Simulation summary

MnFe₂Ni in R3̄m, rhombohedral by rev-vdW-DF2 → calculated band gap 0.00 eV
SrSb₂SnO₆ in R3, rhombohedral, +1.5% axial strain in the [0001] direction by PBEsol → calculated band gap 2.94 eV
alpha-MoTe₂, uniaxial ε_[112̄0] = +1%, ε⊥ = 0 by HSE06 → calculated band gap 1.19 eV; vs experiment: unstrained MoTe2 (2H, P63/mmc): band gap = 1.0 eV
Cd3Be3Se4Te2 in P3m1 by HSE06 → calculated band gap 1.21 eV
Mg₃Cd₅S₅Te₃ in P3m1, trigonal by M06-2X → calculated band gap 3.10 eV
Ta₂MoN₃ in R32, rhombohedral, +1% axial strain in the [0001] direction by HISS → calculated band gap 0.00 eV
Pb₄ZnS₃Se₂ in R3m, rhombohedral by AM05 → calculated band gap 0.17 eV
SnGe in R3̄m, rhombohedral, under 2 GPa pressure by r²SCAN → calculated band gap 0.00 eV
V₃N in P6₃22, hexagonal, fixed Fe₃N cell by HSE06 → calculated band gap 0.00 eV; vs experiment: unstrained V3N (phase not stated): band gap = 0 eV (metallic, no gap)
Co₈SiGe₃ in Pm3̄m, cubic by PBEsol → calculated band gap 0.00 eV
AgGeP in R3m, rhombohedral by HSE06 → calculated band gap 1.35 eV
BAs in R3̄m, rhombohedral by HSE06 → calculated band gap 0.96 eV; vs experiment: BAs (zincblende, F-43m): band gap = 1.83 eV (single crystal, UV-Vis transmission)
MoGaO₃ in P2₁/m, monoclinic by SCAN (remark: not the ground state) → calculated band gap 0.66 eV
CsKH₂I₄ in I422, tetragonal, fixed CsRbH₂I₄ cell by HSE06 → calculated band gap 4.56 eV
Cu₂GeS₂Te in Imm2, orthorhombic, -1% axial strain in the [010] direction by HSE06 → calculated band gap 1.10 eV
Cu₄Zn₂Si₂Se₅S₃ in P1, triclinic, shear strain of +2.25% between the [001] and [100] directions by HSE06 → calculated band gap 2.09 eV
AsVO₄ in I4₁/amd, tetragonal by DD-PBE0 → calculated band gap 2.23 eV
CaMg2Ag4 in I4/mmm by HSE06 → calculated band gap 0.00 eV
SnHgS₂ in P3m1, trigonal, +1.5% axial strain in the [112̄0] direction by B3LYP → calculated band gap 1.10 eV
WN in Cm, monoclinic by LDA → calculated band gap 0.00 eV
AsSeBr in P21/m by HSE06+D3 → calculated band gap 1.59 eV
VN2S6 in R3, +1.5% biaxial strain in the (0001) plane by rVV10 → calculated band gap 0.00 eV
ScTaO₂ in R3m, rhombohedral, fixed ScTaN₂ cell by HSE06 → calculated band gap 0.00 eV
HgAlAsSe in R3m, rhombohedral by HSE06 → calculated band gap 1.10 eV
KHClI in Pm, monoclinic, under 2 GPa pressure by DD-r2SCANH → calculated band gap 6.04 eV
MgMoO₄ in Cmcm, orthorhombic by r2SCAN+rVV10 → calculated band gap 4.28 eV; vs experiment: MgMoO4 (C2/m): optical gap = 4.97 eV (the energy at which the edge's Urbach tails converge, from 100 to 500 K, by optical absorption, on a single crystal)
Na2Cu2SeTe in P-6m2 by r2SCAN+D3(BJ) (remark: doubtful: the gap is so narrow that the bands may be crossed or inverted) → calculated band gap 0.07 eV
Zr₂Ru₃GeSi₃ in Amm2, orthorhombic, fixed Zr₂Ru₃PdSi₃ cell by r²SCAN → calculated band gap 0.00 eV
PbTe in P4₂/mnm, tetragonal, fixed HgTe cell by PBEsol → calculated band gap 0.00 eV; vs experiment: unstrained PbTe (rock-salt, Fm-3m): band gap = 0.3 eV
ZrIrAgIn in F4̄3m, cubic, fixed ZrIrCuIn cell by PBEsol → calculated band gap 0.00 eV
Cu3Pt in R-3m by vdW-DF-C09 → calculated band gap 0.00 eV; vs experiment: Cu3Pt (disordered fcc (A1), Fm-3m): band gap = 0 eV (metallic, no gap)
CsAuSe3 in C2/c, +2.4% shear strain between [001] and [010] by DD-r2SCANH → calculated band gap 1.69 eV